DFT results

1. LiTl₄F₅ (lithium thallium fluoride) (I4/m): r2SCAN cell volume per atom 18.2 Å³ per atom
2. LiPtSb (lithium platinum antimonide) (F-43m): r2SCAN density 9.30 g cm⁻³, E_hull (compound itself excluded from the hull) 7 meV/atom, E_coh 3.93 eV atom⁻¹, electronic DOS g(EF) 0.45 per eV per atom
3. 2H-NbLiS₂ (P6₃/mmc): r2SCAN+rVV10 (remark: without LO-TO splitting) top zone-centre optical mode 468 cm^-1
4. LaAcO₃ (lanthanum actinium oxide) (P3m1): HSE06 calculated Eg (direct) 5.39 eV
5. Sr₄Ni₄Ge (strontium nickel germanide) (P3m1): r2SCAN density 4.37 g cm⁻³, E_coh 3.50 eV atom⁻¹, electronic DOS g(EF) 0.737 per eV per atom
6. Cu₃Ge₄As₇ (R3): PBEsol mean linear thermal expansion coefficient at room temperature (full QHA, PBEsol) 6.4 ppm/°C, PBEsol thermal expansion mode cancellation ratio −α_neg/α_pos at room temperature 26 %
7. V2O5 (P212121): HSE06 calculated Eg (direct) 3.05 eV [lab value: V2O5 (Pmmn): smallest direct gap = 2.3 eV (powder, diffuse reflectance)]
8. anti-NiAs-type MoH: linear response in r2SCAN dimensionless e-ph coupling constant 0.56
9. Zr₂SiAsSe₂ (P-4m2): r2SCAN r2SCAN plasma frequency 4.00 eV, r2SCAN resistivity of a square wire of width 8 nm at room temperature 42.7 micro-ohm cm, phonon contribution to the resistivity at 77 K (Ziman formula, r2SCAN meta-GGA) 4.78 micro-ohm cm, temperature coefficient of the phonon-limited resistivity at room temperature 0.37 % per K, Drude mean free time of electrons at room temperature from the r2SCAN functional 8.6 fs, resistivity anisotropy ρ_max/ρ_min (r2SCAN) 7.91
10. Ac₂O₂Te (P-3m1): r2SCAN+rVV10 maximum eigenvalue of the hole effective-mass tensor 3.60 m_0, separation ΔE between the top valence band and the next lower band at the hole band edge 0.00 eV, minimum CB to CB+1 separation ΔE_min around the CBM 2.57 eV, minimum splitting between the top two valence bands near the VBM 0.00 eV, energy separation between the CBM and the opposite-spin conduction band edge 0.00 eV, depth of the highest opposite-spin valence state below the valence band maximum 0.00 eV
11. ZrHCl2 (Cmcm): r2SCAN+rVV10 cell volume per atom 22.8 Å³ per atom
12. CePdGe (cerium palladium germanide) (Pnma): r2SCAN cell volume per atom 21.0 Å³ per atom
13. TlVO2(SeO3) (Pna21): r2SCAN cell volume per atom 15.3 Å³ per atom
14. NbOF₃ (Cmcm): r2SCAN+rVV10 cell volume per atom 12.8 Å³ per atom
15. Y-Sc-Ir compound YScIr₂ (Fm-3m): r2SCAN formation energy per atom -0.93 eV atom⁻¹
16. Rh-Cd-In compound Rh₂CdIn (R-3m): r2SCAN magnetic moment per atom 0.00 Bohr magnetons per atom
17. ScFeB₂ (scandium iron boride) (Pnma): r2SCAN square root of the Fermi-surface average of v_F² 2.02 10⁵ m/s
18. Mg3(BO3)2 (Pnnm): r2SCAN (remark: without LO-TO splitting) top zone-centre optical mode 1327 cm^-1
19. LaThN2Cl (P3m1): r2SCAN calculated band gap 1.88 eV
20. GeF₂ (P2₁2₁2₁): r2SCAN+rVV10 formation energy per atom -2.20 eV atom⁻¹ [lab value: formation enthalpy = -157.35 kcal/mol, or -2.2745 eV/atom (298 K)]
21. CaThBe2Si2 (P-3m1): r2SCAN minimum over directions of the r2SCAN phonon-limited resistivity ρ at room temperature 21.91 micro-ohm cm, resistivity anisotropy ρ_max/ρ_min (r2SCAN) 1.28, phonon contribution to the resistivity at 77 K (Ziman formula, r2SCAN meta-GGA) 2.09 micro-ohm cm, phonon-limited temperature coefficient of resistivity α (r2SCAN, 300 K) 0.425 % per K, electron mean free time in the Drude model at room temperature 24.6 fs, r2SCAN plasma frequency 2.90 eV
22. Au₂TlP₂ (gold thallium phosphide) (Cmcm): r2SCAN+rVV10 density 10.50 g cm⁻³, E_hull (compound itself excluded from the hull) -66 meV/atom, E_coh 3.59 eV atom⁻¹, electronic DOS g(EF) 0.28 per eV per atom
23. ZnGeTeO6 (P312): HSE06 calculated Eg (direct) 4.07 eV
24. CaNiH₃ (calcium nickel hydride) (Pm-3m): r2SCAN minimum over directions of the r2SCAN phonon-limited resistivity ρ at room temperature 2.64 micro-ohm cm, resistivity anisotropy ρ_max/ρ_min (r2SCAN) 1, phonon contribution to the resistivity at 77 K (Ziman formula, r2SCAN meta-GGA) 0.13 micro-ohm cm, temperature coefficient of the phonon-limited resistivity at room temperature 0.80 % per K, Drude mean free time of electrons at room temperature from the r2SCAN functional 67.9 fs, r2SCAN plasma frequency 5.23 eV